We ran PBEsol on Mg4VPAs6 (space group Cm) (remark: without LO-TO splitting) and found that its highest zone-center phonon frequency is 384 cm⁻¹.

When MoTaC2 (space group P63/mmc) is calculated with PBEsol, the lowest optical phonon at the zone centre (negative if imaginary) is 96.43 cm⁻¹, the resistivity from phonons at 300 K (in the basal plane) is 24.14 μΩ cm, the resistivity from phonons at 300 K (along c) is 55.73 μΩ cm, the electron-phonon coupling constant λ is 0.646 and the electrons' mean free path at 300 K is 3.569 nm.

When NaKSe (space group P4/nmm) is calculated with r2SCAN, the mean electron effective mass is 0.28 electron masses.

When Al4 Cu1 Ti1 (space group P4/mmm, No. 123) is calculated with r2SCAN, the density of states within about 0.2 eV of the Fermi level is 0.574 states/eV per atom, the Drude plasma energy (mean over directions) is 4.968 eV, the Drude plasma energy (in the basal plane) is 5.356 eV, the Drude plasma energy (along c) is 4.082 eV, the resistivity times mean free path, ρλ (mean over directions) is 12.39 10⁻¹⁶ Ω m² and the resistivity times mean free path, ρλ (in the basal plane) is 10.79 10⁻¹⁶ Ω m².

When Bi1 S2 Te1 (space group C2, No. 5) is calculated with rVV10 (remark: without LO-TO splitting), the highest zone-center phonon frequency is 280 cm⁻¹.

When Cl2 Hf1 I4 K2 (space group C2/m, No. 12) is calculated with evGW@r2SCAN, the calculated band gap is 5.0 eV.

We ran optB86b-vdW on Pt2CuZn (space group I4/mmm) (remark: doubtful: it includes the strain energy of another functional's geometry) and found that its formation energy is -0.4 eV per atom.

When Al4BNP4 (space group R3m) is calculated with r2SCAN, the volume is 17 Å³ per atom.

We ran SCAN on Ca1 Pd1 Si1 (space group P4/nmm, No. 129) and found that its volume is 20 Å³ per atom.

When AlInGa4P2As4 (space group C222) is calculated with BEEF-vdW, the shear modulus (Hill average) is 39.50 GPa, the Young's modulus (Hill average) is 97.69 GPa, the highest zone-centre vibration of the computed cell is 361.2 cm⁻¹, the Poisson's ratio (Hill average) is 0.237, the Vickers hardness (empirical estimate) is 5.965 GPa and the longitudinal speed of sound in a polycrystal is 5.022 km/s.

When tetragonal scheelite bismuth vanadium tetraoxide (-1% uniaxial deformation along [001]) is calculated with r2SCAN, the mean transverse strain is 0.305 %.

We ran HSE06 on AuGaSe2 (space group I-42d) and found that its calculated smallest direct gap is 0.252 eV.

We ran HSE06 on Au1 O3 Sc1 (space group Cmmm, No. 65) and found that its calculated band gap is 2.2 eV.

We ran PBEsol on As1 In4 P2 Sb1 (space group P-4m2, No. 115) and found that its volume is 28 Å³ per atom.

When Co1 Hf1 P1 (space group P-6m2, No. 187) is calculated with HSE06, the lowest optical phonon at the zone centre (negative if imaginary) is 90.15 cm⁻¹.

We ran PBEsol+D3 on Li2O (space group Fm-3m) (+0.8% uniaxial strain along [110]) and found that its energy relative to the unstrained cell is 0.250 meV/atom and its uniaxial stress, positive in tension is 1.275 GPa.

We ran optB88-vdW on HfSn2Te6 (space group P-3m1) (+2% biaxial strain in the (0001) plane) and found that its volume is 34 Å³ per atom.

When Co2 Fe3 Mn1 (space group Cmmm, No. 65) is calculated with PBEsol (remark: doubtful), the formation energy is 0.0 eV per atom.

We ran PBEsol on WTaAl10 (space group P312) and found that its density of states within about 0.4 eV of the Fermi level is 0.397 states/eV per atom, its shear modulus (Hill average) is 93.72 GPa, its Young's modulus (Hill average) is 224.9 GPa, its elastic constant C11 is 237.0 GPa, its elastic constant C12 is 62.69 GPa and its elastic constant C13 is 64.50 GPa.

When S1 Te1 W1 (space group P-6m2, No. 187) is calculated with HSE06+D3(BJ), the volume is 20 Å³ per atom.

We ran PBEsol on Ca3Sn2PbTe6 (space group C2/m) (+0.5% biaxial strain in the (001) plane) and found that its energy relative to the unstrained cell is 0.427 meV/atom and its mean in-plane stress, positive in tension is 0.429 GPa.

When Al1 Mg6 Zn1 (space group Amm2, No. 38) is calculated with OFR2, the volume is 20 Å³ per atom.

We ran MS0 on cobalt metal (space group R-3m, No. 166) and found that its volume is 11 Å³ per atom. In experiments on Co (Fm-3m), the volume is 11.17 Å³/atom (diffraction).

We ran r2SCANh+SOC on In4AlAsBi4 (space group R3m) (on the lattice of In4AlAsSb4) and found that its calculated smallest direct gap is 0.277 eV.